DFT results

According to N12, Ba2IrZnN (P4/mmm) (uniaxially strained by -2% along [110]) has a cell volume per atom of 24.7 A^3/atom.
According to PBEsol, In2Al2P3Sb (Pmm2) has a cell volume per atom of 24.8 A^3/atom.
At the HSE06 level, CaWS4 (I41/a) shows a cell volume per atom of 24.6 A^3/atom.
According to r2SCAN, Y2RuPdZn (Imm2) has a cell volume per atom of 20.2 A^3/atom.
At the rVV10 level, I-Cu2WS4 shows a cell volume per atom of 21.6 A^3/atom.
Experimentally, NiGe (Pnma) has a volume of 13.40 Å³/atom (diffraction). According to PET-OMat-S (machine-learned potential), orthorhombic NiGe (Pnma) has a cell volume per atom of 13.6 A^3/atom.
At the r2SCAN level, RbYIn2Br6 (R3) shows a cell volume per atom of 39.5 A^3/atom.
At the HISS+SOC level, NbMo2 (Cmcm) (at a pressure of 4 GPa) shows a cell volume per atom of 15.8 A^3/atom.
At the PBEsol level, Mg2Zn3Se3Te2 (R3m) shows a cell volume per atom of 26.2 A^3/atom.
At the PBEsol level, In3B4P6As (R3m) shows a cell volume per atom of 17.0 A^3/atom.
At the r2SCAN+rVV10 level, HfTiRuPtSb2 (Cc) (uniaxially strained by +0.8% along [010]) shows a cell volume per atom of 20.0 A^3/atom.
At the HSE06 level, MgTiIrZn (F-43m) shows a cell volume per atom of 15.1 A^3/atom.
At the PBEsol level, Sr3AsSb (Pmmn) shows a cell volume per atom of 34.4 A^3/atom.
At the r2SCAN level, AgSc4AlSe8 (P-42m) shows a cell volume per atom of 29.0 A^3/atom.
At the PBEsol level, NbTi3CN3 (P3m1) shows a cell volume per atom of 10.0 A^3/atom.
According to HSE06, Rb3WO3F3 (R3) has a cell volume per atom of 19.5 A^3/atom.
According to MACE-MPA-0 (machine-learned potential), SnGeO4 (I41md) has a cell volume per atom of 11.2 A^3/atom.
According to MACE-MPA-0 (machine-learned potential), Zr4ZnC2Sb (P-6m2) has a cell volume per atom of 17.5 A^3/atom.
At the vdW-DF2 level, AgIr2Sn2 (P-3m1) shows a cell volume per atom of 21.9 A^3/atom.
At the PET-OMAD-S (machine-learned potential) level, K3Na3Sb2AsH3 (R3) shows a cell volume per atom of 26.6 A^3/atom.
At the r2SCAN level, Zr2CuGe (P4/mmm) shows a cell volume per atom of 17.9 A^3/atom.
At the r2SCAN level, TiRhCuSn (F-43m) shows a cell volume per atom of 15.3 A^3/atom.
At the PET-OMAD-S (machine-learned potential) level, KAgTe (P-6m2) shows a cell volume per atom of 31.5 A^3/atom.
As measured, unstrained Ba2LaNbO6 (C2/m) has a volume of 16.10 Å³/atom (diffraction). At the HSE06 level, Ba2LaNbO6 (C2/m) (-1% uniaxial strain along [100]) shows a cell volume per atom of 16.0 A^3/atom.